Computed values

| Crystal | Symmetry | System | Theory | Remark | Result | measured |
|---|---|---|---|---|---|---|
| rutile-type zirconium oxide | - | - | PBEsol | - | calculated largest E_g near the Fermi energy 3.586 eV; calculated HOMO-LUMO energy gap ΔE_HL 3.586 eV | ZrO2 (P21/c): band gap = 5.5 eV |
| Bi2Sb2Se3Te3 | Cm | neutral Se vacancy (site 2 of 3), 30-atom cell, from the pure elements | rVV10 | - | defect formation energy 2.02 eV | - |
| InGaAl2O6 | No. 146 | - | PBE+D3(BJ) | doubtful | hole effective mass (harmonic mean over directions) 1.713 m_e | - |
| zinc-blende aluminium phosphide(110) surface | No. 216 | 3.9 Å film | r2SCAN | - | conduction band minimum below the vacuum level 3.62 eV | - |